InGa2AlSb4 in Pm by PET-OMAD-S (machine-learned potential) → formation energy -0.1 eV/atom
Mg3Bi2 in #224 by SevenNet-0 (machine-learned potential) → formation energy -0.1 eV/atom [experiment: Mg3Bi2 (P-3m1): formation enthalpy -36.5 kcal/mol]
ZrTiV2Si4 in #25 by GGA-PBE → formation energy -0.4 eV/atom
Ga3AlB2N6 in #38 by r²SCAN (remark: doubtful: it includes the strain energy of another functional's geometry) → formation energy -0.5 eV/atom
WGe2 in #139 by PBE+D3(BJ) → formation energy 0.0 eV/atom
Ge3Sn2SiN8 in #6 by GGA-PBE (remark: doubtful: it includes the strain energy of another functional's geometry) → formation energy 0.0 eV/atom
ordered W0.5Mo0.5Te2, freestanding sheet by GGA-PBEsol → formation energy -0.2 eV/atom
CaTi2S4 in #141 by GGA-PBEsol → formation energy -1.5 eV/atom
HfMnCo in #74 by optB88-vdW (remark: not the ground state; doubtful: it includes the strain energy of another functional's geometry) → formation energy -0.3 eV/atom
SrPbNd4O8 in Amm2 by MACE-MPA-0 (machine-learned potential) → formation energy -3.0 eV/atom
LaTiO2Te in #123 by GGA-PBE → formation energy -1.8 eV/atom
CaRuO3 in #140 by r²SCAN (remark: doubtful: it includes the strain energy of another functional's geometry) → formation energy -2.0 eV/atom
Ag2I3 in R-3c by GGA-PBEsol → formation energy -0.3 eV/atom
Hf2ZrTiO8 in P-4m2 by SevenNet-l3i5 (machine-learned potential) → formation energy -3.3 eV/atom
In2Al2GaP5 in #5 by GGA-PBE → formation energy -0.4 eV/atom
Hg3SeTe2 in #20 by r²SCAN+D4 (remark: doubtful: it includes the strain energy of another functional's geometry) → formation energy -0.2 eV/atom
Ag3AsO4 in #218 by GGA-PBE → formation energy -0.6 eV/atom [experiment: formation enthalpy -634 kJ/mol (powder, 298 K, tabulated standard enthalpy)]
Ga6N5P in P3m1 by PBE+D4 (remark: doubtful: it includes the strain energy of another functional's geometry) → formation energy -0.5 eV/atom
BaI2 in #166 by r²SCAN+rVV10 → formation energy -2.3 eV/atom [experiment: BaI2 (Pnma): formation enthalpy -602 kJ/mol (298 K)]
Hf3S4Se2 in #156 by PBE+D3(BJ) → formation energy -1.6 eV/atom
Bi2InGaO6 in #187 by GGA-PBE → formation energy -1.3 eV/atom
MoZr2Se6 in C2/m by rVV10 (remark: not the ground state) → formation energy -0.9 eV/atom
ZrSiO4 in #216 by SCAN → formation energy -3.3 eV/atom [experiment: ZrSiO4 (I41/amd): formation enthalpy -2034 kJ/mol]
magnesite (MgCO3) in R-3c by r²SCAN+rVV10 → formation energy -2.3 eV/atom [experiment: formation enthalpy -1112.9 kJ/mol (298 K)]